How well do first-principles methods describe Fe(C3H6O)2(SCN)2 (P-1)?

Volume
- calculated, r2SCAN+rVV10: 10.98 Å³/atom
- measured: 11.61 Å³/atom (100 K, diffraction)